Computed values

Compound & Symmetry & Case & Theory & Remark & Computed VBM–CBM gap [eV] & observed \\
\hline
PdAgSn4(101) & #123 & 3.8 Å film & HISS & - & 0.00 & - \\
BiSbSTe2 & - & two-dimensional crystal & HSEsol & - & 1.21 & - \\
La2AgAs2O & #12 & - & DFT-HSE06 & - & 0.47 & - \\
Mo2C(010) & #58 & 13.0 Å film & HISS+SOC & - & 0.00 & bulk MoC0.5 (alloy, β, hexagonal, P63/mmc): band gap = 0 eV (a metal, no gap) \\
Cu2ZnSnS4 & #26 & - & DFT-r2SCAN & doubtful: the gap is so narrow that the bands may be crossed or inverted & 0.08 & - \\
TiIrCoGe(100) & #119 & 5.8 Å film & HISS & - & 0.00 & - \\
MgLa3Al2(110) & #123 & 10.6 Å film & DFT-HSE06 & - & 0.00 & - \\
Cd4SSe2Te(100) & #121 & 12.2 Å film & DFT-HSE06 & doubtful: the cell's symmetry or starting geometry may have kept it from a lower structure & 1.08 & - \\
CaZn3Al(100) & #107 & 4.2 Å film & DFT-HSE06 & - & 0.00 & - \\
V2MoO6(001) & #136 & 12.3 Å film & DFT-HSE06 & - & 0.00 & - \\
Nb5Se4 & I4/m & (101) surface, 9.7 Å film & SG4 & - & 0.00 & bulk Nb5Se4 (I4/m): band gap = 0 eV (a metal, no gap) \\
Ti3S4Te2 & #12 & - & PBEsol+DMFT & - & 0.00 & - \\
TaNb2Mo3(010) & #38 & 8.0 Å film & HSEsol & - & 0.00 & - \\
Cs2Cd2OSe2 & #12 & - & DFT-HSE06 & - & 2.51 & - \\
Pd8Te & - & (110) slab, about 12 Å thick, with Cu for the outermost Pd & HISS & - & 0.00 & - \\
ZnHg2Te3 & #36 & - & DFT-HSE06 & - & 0.65 & - \\